CoAgGe2 (Pmn21, #31) by PBEsol → density of states within about 0.2 eV of the Fermi level 0.408 states/eV per atom
ordered ZnSn0.5Ge0.5N2 (Pc, #7) by PET-OMat-S+D3(BJ) (machine-learned potential) → volume 13 Å³ per atom
PtCoAl4 (P4/mmm, #123) by PBEsol → density 6.272 g/cm³, mean distance to the nearest neighbour 2.475 Å, lattice constant a 4.198 Å, lattice constant c 5.436 Å, mean distance from the Pt site to its 10 nearest neighbours 2.577 Å
Cu2AsBr (P3m1, #156), +3% uniaxial strain along [11-20] by PBEsol → lattice constant a 3.524 Å, lattice constant c 7.232 Å, density 5.872 g/cm³, mean distance to the nearest neighbour 2.328 Å, shortest distance from Cu to its first shell of neighbours 2.251 Å, longest distance from Cu to its first shell of neighbours 2.479 Å
ordered Sc0.5Al0.5BN2 (P1, #1), P1 order with 67% unlike pairs by MACE-MPA-0 (machine-learned potential) → bulk modulus 129 GPa
KTaO3 (Pm-3m) by PBEsol → shear modulus (Hill average) 128.9 GPa, Young's modulus (Hill average) 319.1 GPa, Poisson's ratio (Hill average) 0.238, longitudinal speed of sound in a polycrystal 7.302 km/s, transverse speed of sound in a polycrystal 4.281 km/s, elastic Debye temperature 606.3 K [measured: shear modulus = 124 GPa, Young's modulus = 316 GPa, Poisson's ratio = 0.27, Debye temperature = 594 K (cubic perovskite, from elastic constants, low-temperature limit)]
AuCuFe2As2 (P-4m2, #115) by PET-OMat-S (machine-learned potential) → lowest optical phonon at the zone centre (negative if imaginary) 16.15 cm⁻¹
LiAg3O2 (Ibam, #72), -1% biaxial strain in the (001) plane by PBE → longest distance from O to its first shell of neighbours 2.142 Å, strain normal to the (001) plane 0.709 %
NaMgAs (P4/nmm) by revPBE+D3(BJ) → volume 22 Å³ per atom [measured: volume = 23.18 Å³/atom (diffraction)]
Bi2O2S (I4/mmm) by PBEsol → calculated smallest direct gap 1.577 eV
CaZn3S4 (P3m1, #156) by LDA → volume 21 Å³ per atom
ScB5N6 (Amm2, #38) by revPBE (remark: doubtful: it includes the strain energy of another functional's geometry) → energy of formation -0.8 eV per atom
ordered SnS0.5Se1.5 (P-3m1, #164), +0.5% biaxial strain in the (0001) plane by PBE+D3(BJ) → mean electron mass 0.28 electron masses
NbAs (I41md), +2% biaxial strain in the (001) plane by PBE → calculated band gap 0.0 eV [measured: unstrained NbAs (I41md): band gap = 0 eV (metallic, no gap)]
K5NI2 (P4/mmm) by revPBE → volume 41 Å³ per atom
quartz-type beryllium fluoride (P3121, #152), +0.75% shear strain between [11-20] and [0001] by HSE06@PBE → calculated band gap 10.4 eV
TiV3O8 (P2/m, #10), -0.75% biaxial strain in the (001) plane by CHGNet 0.3.0 (machine-learned potential) → volume 10 Å³ per atom
BN, sheet, +1.6% biaxial strain in its plane by PBEsol → lowest optical phonon at the zone centre (negative if imaginary) 805.3 cm⁻¹
ordered W0.5Mo0.5O3, two-dimensional (2D) nanosheet, +1% uniaxial strain along a shortest lattice vector by HSE06 → calculated band gap 2.4 eV
TiCoSi (P-62m), -3% uniaxial strain along [1-100], other dimensions held by PBE → density of states within about 0.2 eV of the Fermi level 0.696 states/eV per atom, energy relative to the unstrained cell 12.40 meV/atom, uniaxial stress, positive in tension -10.24 GPa
chromium mononitride (I4/mmm, #139), +2% uniaxial strain along [001] by PBEsol (remark: doubtful) → density of states within about 0.4 eV of the Fermi level 0.644 states/eV per atom
tin(II) selenide, two-dimensional (2D) nanosheet by LDA → calculated smallest direct gap 1.148 eV
ordered Ge0.5Si0.5O2 (Cmmm, #65), +2% uniaxial strain along [100], other dimensions held by PBE (remark: without LO-TO splitting) → top optical phonon 829 cm⁻¹
Li5SbO5 (C2/m, #12), -3% uniaxial strain along [001] by PBEsol (remark: doubtful) → hole mass (harmonic mean over directions) 1.257 m_e